{"formula": "NbVIr6", "sg": "Fm-3m", "xc": "PBE", "polycrystalline longitudinal sound velocity [km s⁻¹]": 5.710, "transverse wave speed c_T in a polycrystalline solid [km s⁻¹]": 3.393, "Debye temperature Θ_D from the average sound velocity [K]": 457.9}
{"formula": "MgO", "sg": "Fm-3m", "case": "biaxial ε_∥ = -1%, (001) plane", "observed": "unstrained MgO (Fm-3m): volume 9.33 Å³/atom (298 K, diffraction)", "xc": "PBEsol", "mean atomic volume [Å³ per atom]": 9.2}
{"formula": "RbBiS2", "sg": "R-3m", "case": "in the KBiS2 lattice", "xc": "HSE06@PBE", "theoretical E_g^dir [eV]": 2.351}
{"formula": "fcc Cu", "case": "at a pressure of 12 GPa", "observed": "Cu (Fm-3m) at ambient pressure: electron–phonon coupling constant 0.13 (average over Fermi surface)", "xc": "PBEsol", "electron-phonon interaction constant lambda": 0.105, "electronic MFP λ_e (T = 300 K) [nm]": 45.90}